formula & symmetry & system & lab value & method & remark & result \\
\hline
Cs2RbAuF6 & Fm-3m & - & - & DFT-PBEsol & doubtful: a missing or small moment may come from starting with too little spin, or none & calculated VBM–CBM gap 0.00 eV \\
tetragonal FeSbO$_4$ & I4$_1$md & (001) biaxial strain, ε = -2.4% & - & DFT-r2SCAN & doubtful: the result may have an error that comes from the set-up or the analysis & maximum local spin moment 3.970 Bohr magnetons \\
CrPt2 & Immm & on the lattice of NbPt2 & - & DFT-HSE06 & - & calculated VBM–CBM gap 0.00 eV \\
hexagonal FeB$_2$ & P6/mmm & - & - & PET-OMat-S (machine-learned potential) & - & compression modulus 199 GPa \\
monoclinic Ir$_2$Co$_2$PdAl$_5$ & C2/m & - & - & DFT-r2SCAN & doubtful: it includes the strain energy of another functional's geometry & formation energy -0.82 eV/atom \\
hexagonal RbZnAs & P6$_3$/mmc & - & - & DFT (LDA) & doubtful: the gap is so narrow that the bands may be crossed or inverted & calculated minimum vertical band gap 0.021 eV \\
trigonal PdIr$_2$Si$_2$ & P$\bar{3}$m1 & - & - & DFT-HSE06 & - & lowest optical phonon frequency at Γ (imaginary shown as negative) 121.0 cm^-1 \\
chalcopyrite AgAlSe$_2$ & - & under uniaxial strain of +1.6% in the [110] direction, other dimensions fixed & unstrained AgAlSe2 (I-42d): band gap = 2.55 eV & r2SCAN0 & - & calculated minimum vertical band gap 3.237 eV; median photon energy hν for optical transitions 7.546 eV \\